DFT results

formula	symmetry	system	functional	remark	result	lab value
ordered TiSSe0.5Te0.5	P3m1	-	LDA	-	density of states within about 0.2 eV of the Fermi energy 0.404 states/eV per atom	-
Sc3C2	P-3m1	-	WC	-	density of states within about 0.2 eV of the Fermi energy 0.455 states/eV per atom	-
ZrTaRu	I4mm	-	PBEsol	-	density of states within about 0.2 eV of the Fermi energy 0.402 states/eV per atom; average electron speed at the Fermi level 5.682 10⁵ m/s; G_VRH 92.41 GPa; Young's modulus (Voigt–Reuss–Hill average) 240.0 GPa; second-order elastic constant C11 351.5 GPa; second-order elastic constant C12 127.2 GPa	-
anti-NiAs-type NbN	-	under 2.5 GPa	PBEsol	-	density of states within about 0.2 eV of the Fermi energy 0.202 states/eV per atom; average electron speed at the Fermi level 4.805 10⁵ m/s; G_VRH 215.6 GPa; Young's modulus (Voigt–Reuss–Hill average) 537.6 GPa; second-order elastic constant C11 634.5 GPa; second-order elastic constant C12 237.1 GPa	NbN (hexagonal epsilon, P63/mmc) at ambient pressure: shear modulus 201 GPa (ceramic, 300 K, ultrasonic measurements); NbN (ε, hexagonal, P63/mmc) at ambient pressure: Young's modulus 480 GPa
L11 CuNi	R-3m	-	HISS	-	density of states within about 0.2 eV of the Fermi energy 0.145 states/eV per atom; spin polarisation of the electronic states near the Fermi level 40.17 %; maximum atom-resolved spin moment 1.172 Bohr magnetons	-
MgTaN2	R-3m	-	PBEsol	-	density of states within about 0.2 eV of the Fermi energy 0.258 states/eV per atom; average electron speed at the Fermi level 6.779 10⁵ m/s; G_VRH 160.6 GPa; Young's modulus (Voigt–Reuss–Hill average) 391.2 GPa; second-order elastic constant C11 495.1 GPa; second-order elastic constant C12 123.5 GPa	-
L12 MnNi3	-	ε = +2% along [110], all other strain components zero	HSE12s	-	density of states within about 0.2 eV of the Fermi energy 0.230 states/eV per atom; spin polarisation of the electronic states near the Fermi level 17.79 %; maximum atom-resolved spin moment 4.256 Bohr magnetons	unstrained MnNi3 (Pm-3m): ordered moment 3.18 μB (powder, for Mn, ordered, W = 0.905, neutron diffraction)
Pt8Ag	I4/mmm	at the lattice parameters of Pt8Cu	r2SCAN	-	density of states within about 0.2 eV of the Fermi energy 1.262 states/eV per atom	-
HfZr2VN4	P2/m	-	PBEsol	-	density of states within about 0.2 eV of the Fermi energy 0.408 states/eV per atom; spin polarisation of the electronic states near the Fermi level 5.69 %; maximum atom-resolved spin moment 0.991 Bohr magnetons	-
FePbF6	R-3	at the lattice parameters of FeSnF6	LDA+U	-	density of states within about 0.2 eV of the Fermi energy 0.233 states/eV per atom; spin polarisation of the electronic states near the Fermi level -46.04 %; maximum atom-resolved spin moment 4.214 Bohr magnetons	-
Mg4YSc3Ir2	Amm2	-	HSE06	-	density of states within about 0.2 eV of the Fermi energy 0.309 states/eV per atom	-
ScSe	F-43m	-	vdW-DF-cx	-	density of states within about 0.2 eV of the Fermi energy 0.660 states/eV per atom; average electron speed at the Fermi level 4.159 10⁵ m/s; ΔE (vs. P63/mmc phase) 457.4 meV atom⁻¹	-
TiRhAl2	P4mm	at the lattice parameters of TiAgAl2	LAK	-	density of states within about 0.2 eV of the Fermi energy 0.613 states/eV per atom; average electron speed at the Fermi level 3.144 10⁵ m/s	-
Cr3Rh	Pm-3m	-	LDA	-	density of states within about 0.2 eV of the Fermi energy 1.366 states/eV per atom; average electron speed at the Fermi level 4.075 10⁵ m/s	-
MoZn4	Im-3m	-	LDA	-	density of states within about 0.2 eV of the Fermi energy 0.877 states/eV per atom; spin polarisation of the electronic states near the Fermi level -19.45 %; maximum atom-resolved spin moment 0.817 Bohr magnetons	-
Y2SiTe	P4/mmm	-	LDA	-	density of states within about 0.2 eV of the Fermi energy 0.269 states/eV per atom; average electron speed at the Fermi level 5.009 10⁵ m/s; G_VRH 40.22 GPa; Young's modulus (Voigt–Reuss–Hill average) 102.8 GPa; second-order elastic constant C11 122.4 GPa; second-order elastic constant C12 88.67 GPa	-
InB2AlSb4	R3m	-	PBEsol	-	density of states within about 0.2 eV of the Fermi energy 0.203 states/eV per atom	-
Si7C	P-4m2	under 5 GPa	rMS-RPBEl	-	density of states within about 0.2 eV of the Fermi energy 0.036 states/eV per atom	-
SrGaN	P4/nmm	ε = -3% along [100], all other strain components zero	PBEsol	-	density of states within about 0.2 eV of the Fermi energy 0.178 states/eV per atom; E(ε) − E(0) 5.815 meV atom⁻¹; uniaxial stress (tension positive) -3.542 GPa	-
W3Mo5	P-4m2	-	LDA	doubtful: the average over energy may be far from the value at the Fermi level itself, and can even change the other way	density of states within about 0.2 eV of the Fermi energy 0.583 states/eV per atom	-
Zr3W2	I4/mmm	-	HSE06	-	density of states within about 0.2 eV of the Fermi energy 0.904 states/eV per atom; G_VRH 31.94 GPa; Young's modulus (Voigt–Reuss–Hill average) 87.43 GPa; second-order elastic constant C11 185.9 GPa; second-order elastic constant C12 103.9 GPa; second-order elastic constant C13 90.58 GPa	-
Ta3Fe	P4/mmm	-	HSE06	-	density of states within about 0.2 eV of the Fermi energy 0.550 states/eV per atom; spin polarisation of the electronic states near the Fermi level 22.36 %; maximum atom-resolved spin moment 2.410 Bohr magnetons	-
Ni2InSn	P63/mmc	-	LAK	-	density of states within about 0.2 eV of the Fermi energy 0.354 states/eV per atom	-
PtAg5	P-62m	-	r2SCAN	-	density of states within about 0.2 eV of the Fermi energy 0.290 states/eV per atom; orientationally averaged unscreened plasma frequency 6.936 eV; Drude ħω_p (ab-plane component) 7.022 eV; c-axis unscreened plasma energy 6.761 eV; ρ0λ averaged over transport directions 10.97 10⁻¹⁶ Ω m²; (ρλ)_ab 10.79 10⁻¹⁶ Ω m²	-